Calculated properties

## SnSi$_7$C$_8$ in P3m1, -1.6% biaxial strain in the (0001) plane
PBE results
cell volume per atom: 10.9 Å^3/atom

## SbBN$_2$ in P3m1
rev-vdW-DF2 results
cell volume per atom: 13.5 Å^3/atom

## InFeO$_3$ in R3c, spins ferromagnetic
LDA results
cell volume per atom: 9.8 Å^3/atom
lab value: InFeO3 (P63/mmc): volume = 11.67 Å³/atom (296 K, diffraction)

## ZrTi$_3$O$_8$ in Cm, at 10 GPa
PBE results
cell volume per atom: 12.2 Å^3/atom

## Pb3SnSe4 in P4/mmm, +1.6% uniaxial strain along [110]
GFN1-xTB (tight binding) results
cell volume per atom: 25.4 Å^3/atom

## Li$_8$MnO$_6$ in R$\bar{3}$, at 2.5 GPa
SevenNet-l3i5 (machine-learned potential) results
cell volume per atom: 8.1 Å^3/atom

## Ba$_2$ZnMoO$_6$ in Fm$\bar{3}$m, at 12 GPa
PET-MAD-S 1.6+D3(BJ) (machine-learned potential) results
cell volume per atom: 12.3 Å^3/atom

## MnP-type CrP, -3% biaxial strain in the (100) plane
RPBE results
cell volume per atom: 12.0 Å^3/atom
lab value: unstrained CrP (Pnma): volume = 12.47 Å³/atom (diffraction)

## B$_4$PAs$_2$Sb in R3m
PET-MAD-S 1.6 (machine-learned potential) results
cell volume per atom: 14.3 Å^3/atom

## Ti$_2$WSi$_2$Ge$_4$ in C2, +2.4% uniaxial strain along [010]
MACE-MPA-0 (machine-learned potential) results
cell volume per atom: 15.3 Å^3/atom

## AlNbO$_4$ in P$\bar{4}$m2
WC results
cell volume per atom: 9.8 Å^3/atom

## Pb$_2$HfSnO$_6$ in Fm$\bar{3}$m
SevenNet-0 (machine-learned potential) results
cell volume per atom: 14.1 Å^3/atom

## GaAl$_3$P$_2$As$_2$ in Pm, +1.6% uniaxial strain along [001]
PET-OMAD-S (machine-learned potential) results
cell volume per atom: 21.7 Å^3/atom

## LiNbO3-type MnTiO$_3$, -1.5% biaxial strain in the (0001) plane
PBEsol results
cell volume per atom: 10.3 Å^3/atom
lab value: unstrained MnTiO3 (R-3): volume = 10.89 Å³/atom (diffraction)

## rhombohedral Al$_4$C$_3$ in R$\bar{3}$m
PBEsol results
cell volume per atom: 11.6 Å^3/atom
lab value: volume = 11.42 Å³/atom (diffraction)

## MgCdSSe in Pmm2
PBE results
cell volume per atom: 26.4 Å^3/atom

## SnGe$_5$Se$_2$Te$_4$ in Cm
PET-OMat-S (machine-learned potential) results
cell volume per atom: 27.8 Å^3/atom

## cubic ScN, +3.6% biaxial strain in the (001) plane
PBE results
cell volume per atom: 12.1 Å^3/atom
lab value: unstrained ScN (Fm-3m): volume = 10.94 Å³/atom (diffraction)

## wurtzite LiBr in P6$_3$mc, -4.5% uniaxial strain along [1-100]
PBEsol results
cell volume per atom: 24.2 Å^3/atom
lab value: unstrained LiBr (Fm-3m): volume = 20.81 Å³/atom (diffraction)

## LiBO2 in P21/c
PET-MAD-S 1.6 (machine-learned potential) results
cell volume per atom: 9.2 Å^3/atom
lab value: volume = 9.26 Å³/atom (diffraction)

## In$_4$GaSb$_5$ in R3m
MACE-MPA-0 (machine-learned potential) results
cell volume per atom: 34.9 Å^3/atom

## honeycomb Na$_2$IrO$_3$, -4.5% biaxial strain in the (001) plane
SevenNet-0 (machine-learned potential) results
cell volume per atom: 11.2 Å^3/atom

## Mn$_2$Fe$_3$Ni$_7$ in Fmmm, +1% biaxial strain in the (001) plane
MEAM (force field) results
cell volume per atom: 11.6 Å^3/atom

## bcc Pt
PBEsol results
cell volume per atom: 15.2 Å^3/atom
lab value: Pt (Fm-3m): volume = 15.08 Å³/atom (diffraction)